CuCd2GaSe4 (I-4), -2.4% (110) biaxial strain by SevenNet-l3i5 (machine-learned potential) -> volume per atom 25.4 Å³ per atom
tetradymite-type Sb2SeTe2, under 2 GPa by HSE06+D3(BJ) -> volume per atom 27.5 Å³ per atom [experiment: Sb2SeTe2 (R-3m) at ambient pressure: volume 30.32 Å³/atom (302 K, diffraction)]
caesium dichlorobromide (R-3m) by DFT-LDA -> CBM effective mass 0.74 m_e
TiPdAs (P-62m) by GGA-PBEsol -> net spin moment 0.08 μB per atom